At the r2SCAN+rVV10 level, cubic LiTl2YCl6 [Fm-3m, No. 225] shows a volume of 26.2 Å³/atom.
According to r2SCAN+U, LiNiCoF6 [P42nm] has a volume of 10.6 Å³/atom.
At the r²SCAN level, hexagonal Au2Al2Sn [P63/mmc, No. 194] shows a volume of 19.9 Å³/atom.
At the r²SCAN level, orthorhombic ordered Ga0.5Al0.5F2 [Cmcm, No. 63] shows a volume of 14.5 Å³/atom.
At the r2SCAN+U level, monoclinic lithium metavanadate [C2/m, No. 12] (nonmagnetic calculation) shows a volume of 11.6 Å³/atom.
At the r²SCAN level, orthorhombic ZnHfNb2N4 [Pnnm, No. 58] shows a volume of 10.7 Å³/atom.
At the PBE level, orthorhombic BaSmCuSe3 [Cmcm, No. 63] shows a volume of 27.0 Å³/atom.
At the r2SCAN+U level, tetragonal NiFeAlO4 [P4122, No. 91] shows a volume of 9.9 Å³/atom.
At the r²SCAN level, cubic GdSi3 [Pm-3m, No. 221] shows a volume of 17.8 Å³/atom.
According to r2SCAN+U+rVV10, triclinic Ca3MnO2(OH)5 [P-1, No. 2] has a volume of 10.9 Å³/atom.
Experimentally, CsSbF6 (R-3) has a volume of 18.62 Å³/atom (diffraction). According to PBE0, rhombohedral cesium hexafluoroantimonate [R-3, No. 148] has a volume of 19.9 Å³/atom.
According to r²SCAN, tetragonal Mn2AsSe [I41/amd, No. 141] has a volume of 19.0 Å³/atom.
At the PBE level, tetragonal strontium aluminum tantalate [I4/m, No. 87] shows a volume of 12.1 Å³/atom.
In experiments on AuVS2 (P63/mmc), the volume is 16.49 Å³/atom (diffraction). At the r²SCAN level, AuVS2 [P63/mmc] (no spin) shows a volume of 16.9 Å³/atom.
According to r²SCAN, rhombohedral Mg2TiSiO6 [R3, No. 146] has a volume of 9.5 Å³/atom.
According to r²SCAN, triclinic Na7Re2N7 [P-1, No. 2] has a volume of 17.8 Å³/atom.
According to r²SCAN, monoclinic LiTi2Mn2Al [C2/m, No. 12] has a volume of 15.5 Å³/atom.
At the r²SCAN level, Al2SiS [Pna21] shows a volume of 21.6 Å³/atom.
According to r²SCAN, orthorhombic Re2Rh2Ir [Cmcm, No. 63] has a volume of 14.1 Å³/atom.
At the r2SCAN+rVV10 level, tetragonal CsMnTe2 [I-4m2, No. 119] shows a volume of 36.8 Å³/atom.
According to r2SCAN+U, monoclinic bismuth manganite [Cc, No. 9] has a volume of 12.5 Å³/atom.
In the lab, GdAu2Si2 (I4/mmm) shows a volume of 18.30 Å³/atom (diffraction). At the r²SCAN level, GdAu2Si2 [I4/mmm] shows a volume of 18.5 Å³/atom.
At the r²SCAN level, BaCdGeS4 [I-4] shows a volume of 26.9 Å³/atom.
At the r²SCAN level, monoclinic NdP5 [P21/m, No. 11] shows a volume of 21.6 Å³/atom.